DFT (r2SCAN) gives Zr6Ti12TaSbO40 [P2] a formation energy per atom of -3.33 eV/atom.
r²SCAN+U gives Ca7BeMn8Te8O48 [P1, #1] (remark: the magnetic order is undecided) a magnetization M of 0.00 Bohr magnetons per atom.
r²SCAN+rVV10 gives In7As5Te3 [Cm, #8] a bulk modulus K of 44 GPa.
DFT (r2SCAN) gives RuTaO4 [P-42_1m, #113] a density ρ of 8.59 g/cm^3 and a cohesive energy of the solid of 6.50 eV/atom.
DFT (r2SCAN) gives the (105) surface of NiRh2Pt2 [I4/mmm] a work function of 5.17 eV.
DFT (r2SCAN) gives Ba3DyRu2O9 [P63/mmc] a formation energy per atom of -2.53 eV/atom.
DFT (r2SCAN) predicts that Cu15TaNb4S20(0001) [R3m, #160] (remark: may be polar) has a surface energy σ of 0.68 J m-2.
DFT (r2SCAN) predicts that GdMg11FeSi11O36 [P1, #1] (remark: the magnetic order is undecided) has a magnetization M of 0.03 Bohr magnetons per atom.
hybrid DFT (HSE06) gives LiBaTeF [P4/nmm] a computed minimum direct band gap of 3.38 eV.
hybrid DFT (HSE06) gives Sr3Ge7Si5O27 [P1, #1] a computed energy gap of 4.90 eV.
DFT (r2SCAN) gives Ca5Zn7Mo6O30 [P-1] a formation energy per atom of -2.25 eV/atom.
hybrid DFT (HSE06) gives BaTiN2 [Pbca, #61] a computed minimum direct band gap of 2.58 eV and a computed electronic band gap E_g with SOC included of 2.58 eV.
r²SCAN, harmonic predicts that carborundum [Pa-3, #205] has a lowest zone-center optical phonon frequency from r2SCAN (imaginary modes shown as negative) of 267 cm-1, a largest vibrational wavenumber at the Brillouin-zone centre (r2SCAN, LO shift omitted) of 904 cm-1, a lowest cell-doubling phonon frequency (r2SCAN, negative if imaginary) of 202 cm-1, a r²SCAN minimum phonon frequency (negative if imaginary, otherwise set to 0) of 0 cm-1, a highest r2SCAN phonon frequency of 917 cm-1 and a mean vibrational frequency from the r²SCAN functional of 557 cm-1. As measured, SiC (3-layer polytype, F-43m) has a highest zone-centre phonon of 795 cm⁻¹ (Raman).
DFT (r2SCAN) predicts that YAgO2 [R-3m, #166] has a formation energy per atom of -2.35 eV/atom.
DFT (r2SCAN) gives CaHfGeO5 [C2/c, #15] a density ρ of 5.81 g/cm^3, an energy relative to competing phases of 0 meV per atom and a cohesive energy of the solid of 6.33 eV/atom.
DFT (r2SCAN) predicts that GeSi3O8(02-21) [P3_221, #154] has a surface energy σ of 1.60 J m-2.